First-principles data

Sr3Bi2Se6 in R-3m; HSE06+D3; volume: 29.8 Å³/atom
triclinic AgHg2AlSe2S2 in P1, No. 1; PET-OMAD-S (machine-learned potential); volume: 24.5 Å³/atom
hexagonal Li5Si in P-62m, No. 189; r²SCAN; volume: 15.8 Å³/atom
hexagonal Ba2PtNiSb2 in P-6m2, No. 187; WC; volume: 28.2 Å³/atom
orthorhombic Ni2Pd4Ge3 in Amm2, No. 38, biaxially strained by +2% in the (001) plane; GGA-PBEsol; volume: 14.0 Å³/atom
trigonal Ba3Fe2SnO9 in P-3m1, No. 164; SevenNet-l3i5 (machine-learned potential); volume: 13.8 Å³/atom
orthorhombic ScPd in Cmmm, No. 65; CHGNet 0.3.0 (machine-learned potential); volume: 18.2 Å³/atom; vs experimental value: ScPd (Pm-3m): volume = 17.69 Å³/atom (diffraction)
monoclinic ordered Zr0.5Hf0.5S1.75Se0.25 in Cm, No. 8; r²SCAN; volume: 23.8 Å³/atom
orthorhombic TcPt3O6 in Cmmm, No. 65; GGA-PBEsol; volume: 11.2 Å³/atom
triclinic C4H8N2O2Se in P-1, No. 2, biaxially strained by -1% in the (010) plane; rVV10; volume: 9.6 Å³/atom
monoclinic HfCr3C2N2 in C2/m, No. 12; PET-OMat-S (machine-learned potential); volume: 9.5 Å³/atom
hexagonal NbMo3Co3 in P-6m2, No. 187, -1.5% [11-20] uniaxial strain; PET-OMat-S (machine-learned potential); volume: 13.5 Å³/atom
orthorhombic PtPd5Ni6 in Pmm2, No. 25; MACE-MPA-0 (machine-learned potential); volume: 13.4 Å³/atom
Ni3Se4 in Fd-3m, +1.5% biaxial strain in the (001) plane; HSE12s; volume: 17.3 Å³/atom; vs experimental value: unstrained Ni3Se4 (C2/m): volume = 16.79 Å³/atom (diffraction)
β-RbCrCl3 in C2/m; PET-OMat-S (machine-learned potential); volume: 28.3 Å³/atom
orthorhombic La3Pd4Zn4 in Immm, No. 71; OFR2; volume: 20.0 Å³/atom